DFT results

Within r2SCAN meta-GGA, NbAlSrBaO6 (F-43m, cubic) is found to have a shear modulus G of 111 GPa and a modulus of elasticity in tension of 277 GPa.
Within r2SCAN meta-GGA, Ni2GaSi3 (Pn-3m) is found to have a shear modulus G of 73 GPa and a modulus of elasticity in tension of 190 GPa.
Ti2Mo3N6 (P63/mcm) was studied in r2SCAN meta-GGA, where its shear modulus G equals 151 GPa and its modulus of elasticity in tension equals 385 GPa.
SnCu3 (P63/mmc, hexagonal) was studied in r2SCAN meta-GGA, where its shear modulus G equals 47 GPa and its modulus of elasticity in tension equals 126 GPa. Experimentally, SnCu3 (Pmmn) has a shear modulus of 41.69 GPa (293 K, from Young's modulus and Poisson's ratio measured in compression). Experimentally, SnCu3 (ε) has a Young's modulus of 133 GPa.
LiAl7O2N6 (P2/m) was studied in DFT (PBEsol), where its shear modulus G equals 93 GPa and its modulus of elasticity in tension equals 234 GPa.
Ga3Ba7 (P63mc, hexagonal) was studied in r²SCAN+rVV10, where its shear modulus G equals 5 GPa and its modulus of elasticity in tension equals 14 GPa.
A-Nd2O3 was studied in r2SCAN meta-GGA, where its shear modulus G equals 48 GPa and its modulus of elasticity in tension equals 128 GPa.
Within r²SCAN+U, NiK2O2 (I4/mmm, tetragonal) is found to have a shear modulus G of 16 GPa and a modulus of elasticity in tension of 42 GPa.
Within r2SCAN meta-GGA, Ni15Ti4Sb (P4/m, tetragonal) is found to have a shear modulus G of 102 GPa and a modulus of elasticity in tension of 264 GPa.
Sr2Pd3H9 (P4/mmm) was studied in r2SCAN meta-GGA, where its shear modulus G equals 36 GPa and its modulus of elasticity in tension equals 95 GPa.
Within r²SCAN+rVV10, Pt7Te13 (P3) is found to have a shear modulus G of 27 GPa and a modulus of elasticity in tension of 67 GPa.
CuNdO3 (C2/m, monoclinic) was studied in r2SCAN meta-GGA, where its shear modulus G equals 56 GPa and its modulus of elasticity in tension equals 148 GPa.